Simulation summary

crystal, space group, case, method, remark, result, lab value
WGe2SiO8, Immm, -1.2% biaxial strain in the (001) plane, GGA-PBE, -, average volume per atom 9.7 Å³/atom, -
LaInO₃, "R-3c, rhombohedral", uniaxially strained by -1% along [0001], RPBE, -, calculated E_g (direct) 3.138 eV, -
MgZn₅O₆, "R3, rhombohedral", -, optB88-vdW, -, m_e* 0.20 m_e, -
AlNbO₄, "P-4m2, tetragonal", 8 GPa, GGA-PBE, -, average volume per atom 9.7 Å³/atom, -
ordered EuS₀.₅Te₀.₅, "P4/mmm, tetragonal", uniaxially strained by -2% along [001], MACE-MPA-0 (machine-learned potential), -, energy relative to the unstrained structure 4.132 meV per atom; tension-positive uniaxial stress -2.256 GPa, -
Ba₂ZrSnO₆, "P4/mmm, tetragonal", "+3.6% equibiaxial strain in (110), other strain components zero", LAK, -, calculated E_g (direct) 3.517 eV, "unstrained BaZr0.5Sn0.5O3 (alloy, Pm-3m): band gap = 4.2 eV (UV-vis diffuse reflectance at room temperature)"
TiW, "Cmmm, orthorhombic", uniaxially strained by -3% along [010], GGA-PBE, -, average volume per atom 16.0 Å³/atom, -
FeCoPtRh, "Pmmm, orthorhombic", -, SevenNet-0 (machine-learned potential), -, average volume per atom 13.2 Å³/atom, -
Fe₃NiSi, "P2₁3, cubic", -, GGA-PBE, -, average volume per atom 11.3 Å³/atom, -
Hf₃N₄, "Fd-3m, cubic", -, GGA-PBEsol, doubtful, ε(0) 63.8, "Hf3N4 (amorphous): static permittivity = 30 (film, grown by atomic layer deposition)"
Ti₂TaHfSi₄, "Pmmm, orthorhombic", +2% (001) biaxial strain, DFT-LDA, -, density of electronic states g(E) within roughly 0.2 eV on either side of the Fermi level 0.575 states/eV per atom, -
TaIrO₄, "P2₁/c, monoclinic", 15 GPa, r²SCAN, doubtful, reciprocal of the direction-averaged inverse hole effective mass 1.110 m_e, -
NaFeO₂, "C2/m, monoclinic", "+2% equibiaxial strain in (001), other strain components zero", r²SCAN, -, magnetization M 0.00 μ_B/atom, "unstrained NaFeO2 (R-3m): saturation moment per atom = 1.25 μB (in a saturating field, pulsed-field magnetization to 25 T)"
Cu₂NiSn, "Pmmn, orthorhombic", -, SevenNet-0 (machine-learned potential), -, formation energy -0.07 eV per atom, "Cu2NiSn (alloy, Fm-3m): formation enthalpy = -56.39 kJ/mol (298 K, tin solution drop calorimetry)"
Hf₂Zr₂C₃As, "R-3m, rhombohedral", -, optB88-vdW, -, formation energy -1.07 eV per atom, -
HfZrNi₂Sn₂, "R3m, rhombohedral", +3% (11-20) biaxial strain, GW (G₀W₀@PBE), -, calculated band gap 0.53 eV, -
K4ZnCSe, R3m, -, GGA-PBE, doubtful, density of electronic states g(E) within roughly 0.2 eV on either side of the Fermi level 0.082 states/eV per atom, -
Ge₂Si, "Fm-3m, cubic", -, PET-OMat-S (machine-learned potential), -, frequency of the lowest Γ-point optical mode (negative values denote imaginary frequencies) 146.3 1/cm, -
ZrW₂MoN₄, "P3m1, trigonal", uniaxially strained by +3% along [11-20], r²SCAN, -, density of electronic states g(E) within roughly 0.2 eV on either side of the Fermi level 0.375 states/eV per atom; energy relative to the unstrained structure 12.65 meV per atom; tension-positive uniaxial stress 12.53 GPa, -
ordered Si₀.₅Ge₀.₅, "P-6m2, hexagonal", -1% (10-10) biaxial strain, WC, -, calculated band gap 0.16 eV, "Si0.5Ge0.5 (alloy, amorphous): optical gap = 1.43 eV (film, hydrogenated a-Si,Ge:H, about 50 at.% Ge, magnetron sputtered, Tauc plot)"
CsBiF₄, "R-3m, rhombohedral", 1.5 GPa, GGA-PBEsol, doubtful, m_e* 1.21 m_e, -
orthorhombic perovskite SrRuO₃, -, "uniaxial strain ∥ [001]: -3%, transverse dimensions constant", GGA-PBE, -, density of electronic states g(E) within roughly 0.4 eV on either side of the Fermi level 0.809 states/eV per atom, -
BaSrTi₂O₆, "Pm, monoclinic", -, LDA+U, -, calculated band gap 2.36 eV, "Ba0.5Sr0.5TiO3 (alloy, Pm-3m): optical gap = 3.96 eV (film)"
NaPO₃, "R-3c, rhombohedral", -1.5% (0001) biaxial strain, SevenNet-0 (machine-learned potential), -, average volume per atom 14.4 Å³/atom, unstrained NaPO3 (P21/c): volume = 13.12 Å³/atom (diffraction)